anti-ThCr2Si2-type Ce2BiO2 (I4/mmm): calculated and measured properties

### Lattice constant c
| source | value | notes |
|---|---|---|
| measured | 13.746 Å | ThCr2Si2-type, powder, diffraction |
| DFT-PBE | 13.14 Å | calculated |

### Lattice constant a
| source | value | notes |
|---|---|---|
| measured | 4.034 Å | powder |
| measured | 4.037 Å | ThCr2Si2-type, powder, diffraction |
| DFT-PBE | 4.029 Å | calculated |

### Volume
| source | value | notes |
|---|---|---|
| measured | 22.35 Å³/atom | diffraction |
| DFT-r2SCAN | 21.89 Å³/atom | calculated |
| MACE-MPA-0 (machine-learned potential) | 21.23 Å³/atom | calculated |
| r2SCAN+rVV10 | 21.47 Å³/atom | calculated |
| DFT-PBE | 21.33 Å³/atom | calculated |